Computed values

K<sub>5</sub>H<sub>4</sub>F (space group R-3m)
functional: r2SCAN meta-GGA
lattice parameter a: 3.941 Å
c lattice constant: 48.26 Å
theoretical density: 1.677 g cm⁻³
average distance from each atom to its closest neighbor: 2.777 Å

potassium zinc antimonide (KZnSb) (space group P6<sub>3</sub>/mmc)
functional: HSE06 hybrid DFT
calculated minimum direct energy gap: 1.244 eV

Ga<sub>2</sub>InAlAs<sub>3</sub>Sb (space group Amm2), +4.5% equibiaxial strain in (001), other strain components zero
functional: DFT (PBEsol)
lowest optical phonon frequency at Γ (imaginary shown as negative): 39.78 cm^-1

tin telluride (SnTe) (space group Pnma)
functional: r2SCAN meta-GGA
V/N: 33.1 Å³ per atom
lab value: SnTe (Fm-3m): volume = 31.55 Å³/atom (diffraction)

titanium sulfide (TiS<sub>2</sub>) (space group P6<sub>3</sub>mc)
functional: rVV10
lowest optical phonon frequency at Γ (imaginary shown as negative): 24.10 cm^-1

magnesium oxide (MgO) (space group P4<sub>2</sub>/mnm), -1% strain applied along the [110] axis
functional: DD-r²SCANH
calculated band gap E<sub>g</sub>: 7.00 eV
lab value: unstrained MgO (Fm-3m): band gap = 7.6 eV

Zn4RhCu (space group I4/mmm)
functional: DFT (PBEsol)
V/N: 15.9 Å³ per atom

Ti-Ni-Al compound Ti<sub>2</sub>Ni<sub>3</sub>Al (space group P4/mmm)
functional: RPA@PBEsol
remark: doubtful: it includes the strain energy of another functional's geometry
formation energy from the elements: -0.43 eV/atom

potassium yttrium bismuth telluride (K<sub>2</sub>YBiTe<sub>4</sub>) (space group P2/m)
functional: PET-OMat-S (machine-learned potential)
K<sub>0</sub>: 26 GPa

tin magnesium sulfide (Sn<sub>4</sub>MgS<sub>5</sub>) (space group R-3m)
functional: r2SCAN meta-GGA
remark: without LO-TO splitting
highest-frequency Γ mode without LO–TO splitting: 276 cm^-1

Pd-Au-Zn compound Pd<sub>2</sub>AuZn<sub>3</sub> (space group P4/mmm), P = 10 GPa
functional: LAK
V/N: 14.5 Å³ per atom

MgGeF<sub>6</sub> (space group Fm-3m)
functional: PET-MAD-S 1.6 (machine-learned potential)
K<sub>0</sub>: 88 GPa